CaCoNiGe2 [P4_2/mmc] was studied in LDA, where its net spin moment equals 0.04 μB per atom.

Ti3MoC3N [R3m] (-2.25% biaxial strain in the (10-10) plane, other dimensions held) was studied in PET-MAD-S 1.6 (machine-learned potential), where its ΔE vs. the undeformed cell equals 20.91 meV/atom and its average in-plane stress (tensile positive) equals -15.54 GPa.

Within r2SCAN, BaIrAlO6 [P-31c] is found to have a lattice parameter a of 5.104 Å, a lattice constant c of 11.36 Å, a density of 5.865 g/cm^3 and an average nearest-neighbour interatomic distance of 1.982 Å.

BaSe2Te [P-42_1m] was studied in MACE-MPA-0 (machine-learned potential), where its G_VRH equals 13.63 GPa, its isotropic Young's modulus in the Voigt–Reuss–Hill (VRH) scheme equals 35.26 GPa, its single-crystal elastic constant C11 equals 43.82 GPa, its single-crystal elastic constant C12 equals 27.35 GPa, its single-crystal elastic constant C13 equals 15.72 GPa and its single-crystal elastic constant C33 equals 50.99 GPa.

Ca2RuCoSn4 [Amm2] (+1.5% biaxial strain in the (001) plane) was studied in HISS+SOC, where its theoretical E_gap equals 0.00 eV.

RhCo5 [P-62m] was studied in MACE-MPA-0 (machine-learned potential), where its volume per atom equals 11.6 Å^3/atom.

Within PBEsol, BaAl2ZrO6 [P2_1/c] (remark: without LO-TO splitting) is found to have a highest-frequency Γ mode without LO–TO splitting of 961 cm⁻¹.

Sr2Ca2MgCdP4 [Cm] (-1% uniaxial strain parallel to [100]) was studied in GW (G0W0@HSE06), where its theoretical Eg (direct) equals 2.388 eV.

Ti3Mg [Pm-3m] was studied in PBEsol, where its volume per atom equals 17.3 Å^3/atom.

Within MS1, NbV2As [Cmcm] is found to have a theoretical E_gap of 0.00 eV.

Within TM, MgTl2HfTe4 [P42/mcm] is found to have an average DOS within approximately ±0.4 eV of the Fermi level of 0.264 states/eV per atom and an energy difference ΔE with respect to the I-42m ordered configuration of 74.49 meV/atom.

LaSmRh4Si4 [Cmmm] was studied in CHGNet 0.3.0 (machine-learned potential), where its volume per atom equals 17.3 Å^3/atom.

Pb5Si4C3 [Pm] (under an applied pressure of 1 GPa) was studied in PBEsol, where its volume per atom equals 22.2 Å^3/atom.

Th3P4-type Hf3N4 (+2.4% uniaxial strain parallel to [111]) was studied in r2SCAN, where its hole effective mass mh* harmonically averaged over directions equals 0.569 m0, its ΔE vs. the undeformed cell equals 4.579 meV/atom and its uniaxial stress (+ tensile, − compressive) equals 5.323 GPa.

Cd2ZnC10N4O8H14Cl4 [P-1] was studied in DSH, where its theoretical E_gap equals 6.34 eV.

Within BEEF-vdW, GeGaBiSe [P3m1] is found to have a volume per atom of 30.4 Å^3/atom.

Within PBEsol, monoclinic FeNbO4 [P2/c] ((001)-plane biaxial strain: -1%) is found to have a volume per atom of 10.7 Å^3/atom. Experimentally, unstrained FeNbO4 (P2/c) has a volume of 10.82 Å³/atom (diffraction).

Within r2SCAN+rVV10, Pt3Ag5 [P4/mmm] (remark: doubtful: it includes the strain energy of another functional's geometry) is found to have a relative energy vs. the R-3m polymorph of 46.28 meV/atom.

Ca4MgIn3 [R-3m] was studied in rev-vdW-DF2, where its theoretical E_gap equals 0.00 eV.

Within PBEsol, TiMn2In [P4/mmm] (remark: doubtful) is found to have a volume per atom of 14.3 Å^3/atom.

Within r2SCAN+D3(BJ), ZrPtS4 [P2/m] (-1% uniaxial strain parallel to [001]) is found to have a theoretical Eg (direct) of 1.126 eV.

TiSeS4 [P2/m] (-3.6% (100) biaxial strain, out-of-plane dimension fixed) was studied in PET-OMAD-S+D3(BJ) (machine-learned potential) (remark: doubtful: it relaxed to a cell whose proportions differ from the given one's by over 8%), where its ΔE vs. the undeformed cell equals 28.65 meV/atom and its average in-plane stress (tensile positive) equals -7.551 GPa.

ZrSnPtSe6 [R3] (under an applied pressure of 1 GPa) was studied in rev-vdW-DF2, where its theoretical E_gap equals 0.23 eV.

Within r2SCAN, CrC [I4_1/amd] (keeping the CrB lattice) (remark: doubtful: a control may not isolate what it is meant to, or may not be quite as described) is found to have an average DOS within approximately ±0.2 eV of the Fermi level of 0.583 states/eV per atom, a spin polarization ratio near the Fermi energy of 0.33 % and a largest local spin magnetic moment μ_spin of 1.906 Bohr magnetons.

Hf3Co4Al [R-3m] was studied in HSE06 (remark: without LO-TO splitting), where its highest-frequency Γ mode without LO–TO splitting equals 259 cm⁻¹.

Within PBEsol, Mg4ZnSeTe4 [I-4m2] (keeping the Cd4ZnSeTe4 lattice) is found to have a theoretical E_gap of 1.67 eV.

SrHg2Sn2 [P2_1/m] was studied in r2SCAN, where its formation energy per atom equals -0.35 eV/atom.

YbPd2Pt [P4/mmm] (+1.6% biaxial strain in the (001) plane, other dimensions held) was studied in SCAN+rVV10, where its average DOS within approximately ±0.2 eV of the Fermi level equals 0.875 states/eV per atom, its mean carrier speed at the Fermi energy equals 3.678 10⁵ m/s, its ΔE vs. the undeformed cell equals 8.825 meV/atom and its average in-plane stress (tensile positive) equals 4.846 GPa.

CuHg2GaSe4 [Cm] was studied in r2SCAN, where its formation energy per atom equals -0.36 eV/atom.

CdZnO2 [P3m1] (-1% uniaxial strain along [1-100]) was studied in r2SCAN, where its ΔE vs. the undeformed cell equals 0.341 meV/atom and its uniaxial stress (+ tensile, − compressive) equals -0.760 GPa.

In4Pd2GaAl [P-6m2] was studied in r2SCAN+rVV10 (remark: doubtful: it includes the strain energy of another functional's geometry), where its formation energy per atom equals -0.22 eV/atom.

Within PBEsol, LaAlO3 [Imma] is found to have a Debye temperature ΘD from the average sound velocity of 545.1 K.